When ZnSiO3 (C2/c) is measured, the volume is 11.05 Å³/atom (diffraction).
Q: What does r²SCAN give for ilmenite-type ZnSiO3 (R-3)?
A: The cell volume per atom is 9.0 Å³ per atom.

Task: estimate the r²SCAN result for Re$_2$Sc$_2$B$_2$C(11$\bar{2}$) surface (C2/m).
Answer: WF 3.73 eV

Task: estimate the r²SCAN result for ZnNi4O6 (Cmcm).
Answer: largest atom-resolved magnetic moment 1.59 Bohr magnetons, magnetization 0.00 T, magnitude of the spin polarization at the Fermi level 0.00 % and energetic preference for ferromagnetism over the lowest-lying alternative ordering -55 meV per magnetic atom

Task: estimate the r²SCAN result for the rubidium hafnium fluoride Rb$_2$HfF$_6$ (P$\bar{3}$m1).
Answer: calculated band gap 8.18 eV

Task: estimate the HSE06 result for the barium yttrium copper sulfide BaYCuS$_3$ (Cmcm).
Answer: calculated band gap 2.11 eV

Task: estimate the r²SCAN result for MgCoZn (Imma).
Answer: shear modulus 55 GPa and Young modulus 139 GPa

Task: estimate the r²SCAN result for the (10-11) surface of Mo4N3 (P63/mmc).
Answer: WF 4.75 eV

In experiments on TiSi2 (Fddd), the volume is 14.14 Å³/atom (diffraction).
Q: What does r²SCAN give for C54 TiSi$_2$?
A: The cell volume per atom is 14.0 Å³ per atom.